DFT results

HSE06 hybrid DFT gives AgBiSeS (Pmn21) a calculated direct gap Eg^dir of 1.18 eV.
HSE06 hybrid DFT gives CeBiO3(IO3) (Pca21) a calculated direct gap Eg^dir of 2.83 eV and a calculated band gap including spin-orbit coupling of 2.58 eV.
HSE06 hybrid DFT gives PbCsSb (Cmc2_1) a calculated direct gap Eg^dir of 0.84 eV.
HSE06 hybrid DFT predicts that PdCs2F4 (P4/mmm) has a calculated direct gap Eg^dir of 4.08 eV.
HSE06 hybrid DFT gives SnNH3Br2 (Cm) a calculated direct gap Eg^dir of 3.41 eV.
HSE06 hybrid DFT predicts that hexagonal lanthanum chloride (P6_3/m) has a calculated direct gap Eg^dir of 5.77 eV. In the lab, LaCl3 (P63/m) shows a band gap of 7.0 eV.
r2SCAN meta-GGA gives BaNaBr3 (Pnma) a calculated direct gap Eg^dir of 4.40 eV.
HSE06 hybrid DFT predicts that SnCdSiO5 (C2/c) has a calculated direct gap Eg^dir of 4.27 eV, a ρ of 5.71 g/cm^3 and an energy relative to the most stable decomposition products of 9 meV per atom.
r²SCAN+rVV10 gives cesium tellurium iodide (Fm-3m) a calculated direct gap Eg^dir of 1.80 eV.
HSE06 hybrid DFT gives Bi2YLi3 (Pmn2_1) a calculated direct gap Eg^dir of 0.92 eV.
HSE06 hybrid DFT gives Na3Sb2Br9 (C2) a calculated direct gap Eg^dir of 1.81 eV.
HSE06 hybrid DFT predicts that SnCs2P2 (Ibam) has a calculated direct gap Eg^dir of 2.36 eV.
HSE06 hybrid DFT predicts that ThTe2I2 (C2/m) has a calculated direct gap Eg^dir of 1.58 eV.
HSE06 hybrid DFT predicts that rubidium stannate (Cmcm) has a calculated direct gap Eg^dir of 3.93 eV.
HSE06 hybrid DFT gives potassium calcium chloride (Pm-3m) a calculated direct gap Eg^dir of 6.44 eV.
r2SCAN meta-GGA gives LiLaF4 (Amm2) a calculated direct gap Eg^dir of 7.26 eV.
HSE06 hybrid DFT predicts that Lu2Si2O7 (Fd-3m) has a calculated direct gap Eg^dir of 7.17 eV. In the lab, Lu2Si2O7 (C2/m) shows an optical gap of 7.15 eV (10 K, exciton peak in synchrotron VUV luminescence excitation).
HSE06 hybrid DFT gives ThCs2I6 (Fm-3m) a calculated direct gap Eg^dir of 3.83 eV.
r2SCAN meta-GGA predicts that NbZnNaO4 (P3) has a calculated direct gap Eg^dir of 3.13 eV.
rev-vdW-DF2 gives ThPbI6 (R3) a calculated direct gap Eg^dir of 2.99 eV.
HSE06 hybrid DFT predicts that potassium tetrabromoaluminate (I4_1/a) has a calculated direct gap Eg^dir of 5.24 eV.
HSE06 hybrid DFT gives wurtz-stannite AgCd2GaSe4 (Pmn21) a calculated direct gap Eg^dir of 1.53 eV. Measurements on it find a band gap of 1.7 eV (293 K, optical absorption edge).
HSE06 hybrid DFT predicts that vanadium dioxyfluoride (Cc) has a calculated direct gap Eg^dir of 3.32 eV.
HSE06+D3 gives C2H (R-3m) a calculated direct gap Eg^dir of 4.82 eV, a ρ of 2.31 g/cm^3 and an energy relative to the most stable decomposition products of 33 meV per atom.
HSE06 hybrid DFT predicts that perovskite-type rubidium niobate (Amm2) has a calculated direct gap Eg^dir of 4.99 eV, a ρ of 5.41 g/cm^3 and an energy relative to the most stable decomposition products of 72 meV per atom.
HSE06 hybrid DFT gives NaClO2 (C2/c) a calculated direct gap Eg^dir of 4.25 eV.
HSE06 hybrid DFT predicts that NbSe2Cl2 (P-1) has a calculated direct gap Eg^dir of 1.93 eV.
r²SCAN+rVV10 predicts that SnKSeCl (Pmn2_1) has a calculated direct gap Eg^dir of 1.12 eV.
HSE06 hybrid DFT gives Ra2P2Se6 (P2_1/c) a calculated direct gap Eg^dir of 3.16 eV and a calculated band gap including spin-orbit coupling of 2.94 eV.
HSE06 hybrid DFT gives In3TlI4 (Pm) a calculated direct gap Eg^dir of 1.82 eV.
HSE06 hybrid DFT predicts that Si3Cl4F4 (Cc) has a calculated direct gap Eg^dir of 2.94 eV.
PBE0 predicts that GeF3 (P2_1/m) has a calculated direct gap Eg^dir of 6.55 eV and a ρ of 3.22 g/cm^3.